Computed values

At the DFT-r2SCAN level, Si-site Zn in cubic perovskite SrSiO3 (1 in 8) (remark: doubtful: the moment doesn't fit the electron count, so bands are partly filled on this k-mesh) shows a total spin moment ms of the cell of 0.666 μB and a largest on-site spin moment of 0.037 μB.
At the DFT-PBEsol level, neutral antisite In on the Se sublattice (3-fold site) in In1 Se2 Y1 (No. 160) (28-atom cell) (remark: doubtful) shows a total spin moment ms of the cell of 0.924 μB.
At the HISS level, Ba2 Bi1 Hg1 Sb1 (100) (No. 36) (9.8 Å film) shows a calculated bandgap of 1.35 eV.
According to r2SCAN+SOC, ordered Mg0.8Zn0.2In (No. 2) has a near-Fermi-level density of states (DOS, window half-width ≈ 0.4 eV) of 0.360 states/eV per atom.
According to optB88-vdW, hcp Ag (No. 194) has a cell volume per atom of 17.9 Å3/atom. Experimentally, it has a volume of 17.81 Å³/atom (diffraction).
At the EV93 level, O6 Rh1 Sm1 Sr3 (No. 167) shows a largest on-site spin moment of 4.966 μB.
At the DFT-PBEsol level, Rh1 Ti1 (001) (No. 63) (8.5 Å film) shows a surface formation energy of 2.23 J/m^2.
At the DFT-r2SCAN level, Co2 Ti2 Y1 (100) (No. 139) (12.3 Å film) shows a nearest-neighbor distance averaged over all atoms of 2.413 Å, a film thickness (nucleus to nucleus) of 10.21 Å and a minimum atomic pair distance r_min of 2.203 Å.